First-principles data

Q: What does r2SCAN+rVV10 give for CuBiP2Te6 in No. 148?
A: The ΔEf is 0.0 eV atom⁻¹.

Task: estimate the r2SCAN+rVV10 result for GaMg2AgTe4 in No. 121 (temperature: 300, grain: 2).
Answer: phonon thermal conductivity along the c axis at 300 K from r2SCAN Boltzmann transport calculations 2.46 W m-1 K-1

Task: estimate the r2SCAN+rVV10 result for Th3La2 in No. 166.
Answer: bulk modulus B0 39 GPa

Task: estimate the DFT-HSE06 result for ZnMg5N4 in No. 59.
Answer: V/N 12 Å^3/atom

Task: estimate the DFT-r2SCAN result for the (401) surface plane of Ti2Zn3O7 in No. 36.
Answer: surface energy per unit area 1.2 J m-2

Task: estimate the DFT-r2SCAN result for the (11-3) surface plane of LaSr2SbO6 in No. 14.
Answer: surface energy per unit area 1.1 J m-2

Task: estimate the DFT-r2SCAN result for AlAuSiO4 in No. 161.
Answer: ρ_calc 4.18 g/cm³, energy relative to the most stable decomposition products 233 meV atom⁻¹ and atomization energy per atom 5.56 eV atom⁻¹

Task: estimate the DFT-r2SCAN result for SnCu2Se2S in No. 36.
Answer: Λ50 at 300 K (phonon BTE, r2SCAN) 234.8 nm and four-phonon (4ph) share of scattering among the phonons responsible for heat transport at 300 K from the Peierls–Boltzmann equation in r2SCAN 17.8 %

Q: What does r2SCAN+rVV10 give for Nb8Fe in Fmmm?
A: The ρ_calc is 8.62 g/cm³, the energy relative to the most stable decomposition products is 56 meV atom⁻¹, the atomization energy per atom is 6.52 eV atom⁻¹ and the DOS at EF is 1.10 per eV per atom.

Task: estimate the DFT-r2SCAN result for Al3Cu2Tb in No. 191.
Answer: ρ_calc 6.18 g/cm³, energy relative to the most stable decomposition products -16 meV atom⁻¹ and DOS at EF 0.25 per eV per atom

Q: What does DFT-r2SCAN give for the (101) surface plane of SnInCuSe4 in No. 82 (remark: may be polar)?
A: The surface energy per unit area is 0.5 J m-2.

Q: What does DFT-r2SCAN give for AgSmSe2 in No. 113?
A: The ρ_calc is 6.70 g/cm³ and the energy relative to the most stable decomposition products is -6 meV atom⁻¹.

Q: What does r2SCAN+rVV10 give for Mg4NaP3 in No. 166?
A: The lattice thermal conductivity κa at 300 K from r2SCAN BTE calculations is 3.41 W m-1 K-1, the phonon thermal conductivity along b at 300 K from r²SCAN Boltzmann transport calculations is 3.41 W m-1 K-1, the phonon thermal conductivity along the c axis at 300 K from r2SCAN Boltzmann transport calculations is 1.63 W m-1 K-1, the Λ50 at 300 K (phonon BTE, r2SCAN) is 7.6 nm, the r2SCAN-BTE orientationally averaged lattice thermal conductivity at 300 K in the isotopically pure limit is 2.84 W m-1 K-1 and the four-phonon (4ph) share of scattering among the phonons responsible for heat transport at 300 K from the Peierls–Boltzmann equation in r2SCAN is 17.5 %.

Task: estimate the optB88-vdW result for Bi3Se4 in No. 166.
Answer: ΔEf -0.3 eV atom⁻¹
Measurements on it find a formation enthalpy of -0.3028 eV/atom (powder, 298 K, EMF of concentration cells).

Task: estimate the r2SCAN+U result for CaTiF5 in C2/c.
Answer: ΔEf -3.9 eV atom⁻¹

Task: estimate the DFT-r2SCAN result for A15 W3Si.
Answer: total magnetic moment per atom 0.0 μB per atom

Task: estimate the r2SCANh result for CdMgO2 in No. 33.
Answer: calculated smallest valence-to-conduction band separation at the same k-point 2.70 eV, ρ_calc 5.10 g/cm³ and energy relative to the most stable decomposition products 94 meV atom⁻¹

Task: estimate the DFT-r2SCAN result for the (10-2) surface plane of Sc5O7 in No. 12.
Answer: surface energy per unit area 1.1 J m-2

Q: What does Boltzmann equation in r2SCAN give for ScY2N3 in No. 164?
A: The proportion of κL due to wave-like phonon tunnelling at 300 K (Boltzmann equation, r2SCAN) is 4.04 %, the max-to-min anisotropy ratio of the phonon thermal conductivity at 300 K from r²SCAN BTE calculations is 1.07, the lowest directional κL at 300 K (r2SCAN, phonon BTE) is 11.26 W m-1 K-1, the r2SCAN BTE mode-averaged phonon linewidth normalized by frequency at 300 K is 2.14 %, the BTE-calculated mean phonon thermal conductivity κph at 300 K using the r²SCAN functional is 11.81 W m-1 K-1 and the average lattice thermal conductivity at 300 K for a grain size of 20 nm (r2SCAN) is 6 W m-1 K-1.

Task: estimate the isotropic Eliashberg theory in r2SCAN result for In4PdCa in No. 63.
Answer: Tc from the isotropic Eliashberg equations using r2SCAN with any SOC correction applied 0.0 K

Task: estimate the DFT-r2SCAN result for In2Ir2Mg3 in No. 166.
Answer: V/N 19 Å^3/atom

Q: What does r2SCAN+rVV10, from the Fermi surface give for PdSn2 in I41/acd?
A: The directionally averaged Drude plasma energy is 4.97 eV.

Q: What does phonons at Γ and the response to a field (r2SCAN) give for GaZn2O2N in No. 36?
A: The static relative permittivity supplied to AMSET is 9.7 and the effective polar optical phonon energy is 71 meV.

Q: What does Meep, on r2SCAN+rVV10 with the gap of HSE06 give for V2TiO4 in No. 65?
A: The extinction ratio of the wire-grid polariser at a wavelength of 193 nm is 8.3 dB and the transmission of the wire grid at 193 nm is 60 %.

Q: What does r2SCAN+rVV10 give for GaSbS4 in P2/m?
A: The lattice thermal conductivity κa at 300 K from r2SCAN BTE calculations is 7.10 W m-1 K-1, the phonon thermal conductivity along b at 300 K from r²SCAN Boltzmann transport calculations is 8.51 W m-1 K-1, the phonon thermal conductivity along the c axis at 300 K from r2SCAN Boltzmann transport calculations is 1.92 W m-1 K-1, the Λ50 at 300 K (phonon BTE, r2SCAN) is 40.3 nm, the r2SCAN-BTE orientationally averaged lattice thermal conductivity at 300 K in the isotopically pure limit is 5.86 W m-1 K-1 and the four-phonon (4ph) share of scattering among the phonons responsible for heat transport at 300 K from the Peierls–Boltzmann equation in r2SCAN is 5.0 %.

Q: What does DFT-r2SCAN give for Ba3Sn2O7 in I4/mmm?
A: The r2SCAN electronic dielectric constant is 4.12.

Q: What does DFT-r2SCAN give for Co4Fe3Si in No. 139?
A: The ρ_calc is 7.97 g/cm³, the energy relative to the most stable decomposition products is 13 meV atom⁻¹, the atomization energy per atom is 5.00 eV atom⁻¹ and the DOS at EF is 0.23 per eV per atom.

Q: What does r2SCAN+U give for stoiberite (V2Cu5O10)?
A: The MFP above which phonons contribute half of κL at 300 K from the Boltzmann transport equation with r²SCAN+U is 5.0 nm and the r2SCAN+U BTE 4ph share of heat-carrying phonon scattering at T = 300 K is 24.1 %.

Task: estimate the r2SCAN+rVV10 result for Lu3NiRhIn4 in P-6.
Answer: V/N 21 Å^3/atom

Q: What does r2SCAN+rVV10 give for the (110) surface plane of K2S3 in No. 36?
A: The surface energy per unit area is 0.3 J m-2.

Task: estimate the DFT-r2SCAN result for zircon-type LuVO4 in I41/amd.
Answer: lattice thermal conductivity κa at 300 K from r2SCAN BTE calculations 6.44 W m-1 K-1, phonon thermal conductivity along b at 300 K from r²SCAN Boltzmann transport calculations 6.44 W m-1 K-1, phonon thermal conductivity along the c axis at 300 K from r2SCAN Boltzmann transport calculations 7.77 W m-1 K-1, Λ50 at 300 K (phonon BTE, r2SCAN) 27.3 nm, r2SCAN-BTE orientationally averaged lattice thermal conductivity at 300 K in the isotopically pure limit 6.89 W m-1 K-1 and four-phonon (4ph) share of scattering among the phonons responsible for heat transport at 300 K from the Peierls–Boltzmann equation in r2SCAN 6.4 %
In the lab, it shows a thermal conductivity of 7.5 W/(m K) (single crystal, along a, undoped, approximate literature average) and a thermal conductivity of 8 W/(m K) (single crystal, along c, undoped, approximate literature average).

Task: estimate the DFT-r2SCAN result for bilayer ruthenate Ru2Ca3O7.
Answer: absolute reflectance anisotropy between polarizations at 633 nm 6 points, mean imaginary relative permittivity ε″ due to interband transitions in the 800–2500 nm range 7.3, volume-normalized absorption cross-section of a small spherical particle in water, averaged over λ = 700–1350 nm 14.12 μm² per μm³ and volume-normalized absorption cross-section of a small spherical particle in water, averaged over λ = 400–700 nm 6.0 μm² per μm³